Crystal & Symmetry & Method & Remark & Formation energy [eV/atom] & experimental value \\
\hline
InSeF & #12 & DFT-LDA & - & -1.49 & - \\
SrMg$_{2}$AuGa & #107 & HSE06 hybrid DFT & doubtful: it includes the strain energy of another functional's geometry & -0.46 & - \\
Mn$_{4}$FePtNi$_{4}$ & #99 & HSE06 hybrid DFT & doubtful: it includes the strain energy of another functional's geometry & -0.30 & - \\
YScIr6B & F-43m & r²SCAN+rVV10 & doubtful: it includes the strain energy of another functional's geometry & -0.76 & - \\
GaB$_{4}$As$_{5}$ & #44 & HSE06 hybrid DFT & doubtful: it includes the strain energy of another functional's geometry & -0.08 & - \\
ScSb$_{3}$Se$_{4}$Te$_{2}$ & #6 & r²SCAN+D3(BJ)-ATM+SOC & doubtful: it includes the strain energy of another functional's geometry & -0.64 & - \\
La$_{6}$Hf$_{2}$Sc & #71 & PET-OMat-S (machine-learned potential) & - & 0.17 & - \\
SrCaSi & #216 & PBEsol+D3(BJ) & doubtful: it includes the strain energy of another functional's geometry & -0.40 & - \\
ordered Rb$_{0.5}$Li$_{0.5}$HBrCl & #5 & PET-MAD-S 1.6 (machine-learned potential) & - & -1.26 & - \\
SiSe2 & P21/c & r²SCAN+rVV10 & doubtful: it includes the strain energy of another functional's geometry & -0.50 & SiSe2 (Ibam): formation enthalpy -180 kJ/mol, or -0.61 eV/atom (298 K, thermochemical tables) \\
Mg$_{2}$ZrIr$_{3}$ & #65 & DFT-LDA & doubtful: it includes the strain energy of another functional's geometry & -0.63 & - \\
Pt$_{2}$AuCuPd$_{4}$ & #139 & PET-OMAD-S (machine-learned potential) & - & -0.04 & - \\
CsUTiTe$_{5}$ & #51 & r2SCAN meta-GGA & - & -1.03 & - \\
Mg15Rh3Cu2Hg & C2/m & DFT (PBEsol) & - & -0.15 & - \\
Ba2CdP2 & Ibam & PET-OMat-S (machine-learned potential) & - & -0.82 & - \\
TiNbSe$_{4}$ & #12 & PET-OMAD-S (machine-learned potential) & - & -0.78 & - \\